DFT results

Formula, Symmetry, Case, Method, Remark, Result, measured
Lu2ZrO5, Cmcm, -, "an estimate of Ce³⁺'s light (PBEsol ΔSCF and a learned potential's force constants, scaled to measurement)", -, est. Ce(III) 5d-to-4f transition energy in emission 2.92 eV, -
Hf3Ir, I-42m, compare: mixture, LDA against the same mixture relaxed again, -, LDA energy relative to the mixture of competing phases -9 meV per atom, -
Na3SbSe3, P213, -, "G0W0@r2SCAN, before the exciton", -, "theoretical Eg (G0W0, no excitonic correction) 3.29 eV", -
NbCo2B4, Immm, -, r²SCAN, -, volume per atom 8.4 Å^3/atom, -
YSc5N5, Cm, -, r²SCAN, -, ρ_calc 4.39 g/cm3; crystal binding energy relative to isolated atoms 6.31 eV/atom; electronic DOS g(EF) 0.21 per eV per atom, -
Zn7Sn8BiAs16, I-4, -, HSEsol, -, magnetization M 0.00 μB per atom, -
NaSrHg, P4/nmm, -, r2SCAN+rVV10, -, volume per atom 34.4 Å^3/atom, -
Rb4OBr2, P-62m, -, HSE, -, theoretical electronic band gap 2.45 eV, -
3R-TaS2, R3m, -, vdW-DF3-opt2, -, magnetization M 0.00 μB per atom, -
NbSi15B8P8, C2, -, r2SCANh, -, volume per atom 15.4 Å^3/atom, -
GeSiO4, I-4, -, HSE, -, theoretical minimum vertical gap between the valence and conduction bands 6.83 eV; theoretical SOC-corrected band gap 6.78 eV; ρ_calc 2.90 g/cm3; energy relative to competing phases 15 meV per atom, -
BiSc3Te2, Cmcm, -, GGA-PBEsol, -, bulk modulus B0 68 GPa, -
MnIn31P32, P-43m, -, r²SCAN, -, ρ_calc 4.67 g/cm3; energy relative to competing phases 17 meV per atom; crystal binding energy relative to isolated atoms 3.27 eV/atom; electronic DOS g(EF) 0.13 per eV per atom, -
Sc7NbN8, Fm-3m, -, r²SCAN, -, theoretical electronic band gap 0.00 eV, -
InAlN2, Pmc21, Co on In's site, "the study of a defect (r2SCAN, against HSE06's band edges)", -, E_f(defect) at EF = (EV + EC)/2 for the most favorable chemical potentials 1.64 eV, -
SrAu5, P6/mmm, -, r2SCAN+rVV10, -, ρ_calc 14.19 g/cm3; energy relative to competing phases -36 meV per atom; crystal binding energy relative to isolated atoms 3.96 eV/atom; electronic DOS g(EF) 0.32 per eV per atom, -
DyAl(100) slab, Pm-3m, -, r²SCAN, -, γ_surf 1.48 J/m2, -
tetragonal Mn2B, I4/mcm, (211) surface, r²SCAN, "on (211), next to Mn", r²SCAN barrier height ΔE‡ for dissociating adsorbed H2O 0.58 eV; dissociative chemisorption energy of H2O with fragments on neighbouring sites at the r²SCAN level -1.82 eV, -
MnCoAl5, P4/mmm, -, r²SCAN, -, root mean square Fermi velocity 7.30 10⁵ m/s; plasma energy along the a direction 5.21 eV; intraband plasma frequency for b-axis polarisation 5.21 eV; plasma frequency ωp along c 4.96 eV, -
alpha-SrCN2, -, -, "r2SCAN+rVV10, without spin-orbit coupling, averaged at 300 K, over all directions", -, average hole effective mass 1.50 m_e, -
CaPbTe2, P4/mmm, -, r2SCAN+rVV10, -, heat of formation -1.20 eV/atom, -
Sr2(O2)F2, C2/m, -, r²SCAN, -, ρ_calc 4.38 g/cm3; energy relative to competing phases 22 meV per atom; crystal binding energy relative to isolated atoms 4.98 eV/atom, -
La7Tl3N2, Cmmm, neutral N monovacancy, r²SCAN, -, ΔM_tot per vacancy 0.00 μ_B, -
zircon-type NbBO4, -, -, HSE, -, theoretical minimum vertical gap between the valence and conduction bands 4.33 eV; theoretical SOC-corrected band gap 4.30 eV; ρ_calc 5.29 g/cm3; energy relative to competing phases -27 meV per atom, "density 5.27 g/cm³ (zircon type, X-ray density)"